## HfZn₃AlGa₂ in C2/m, No. 12
HSEsol results
mean atomic volume: 17.6 Å3/atom

## Li2TlAsSeS3 in Cm
GGA-PBEsol results
mean atomic volume: 22.3 Å3/atom

## MoRhPt in I4mm, No. 107
GGA-PBEsol results
mean atomic volume: 14.5 Å3/atom

## SnGeS₃ in P2₁/c, No. 14
rev-vdW-DF2 results
mean atomic volume: 24.3 Å3/atom
measured: volume 24.47 Å³/atom (diffraction)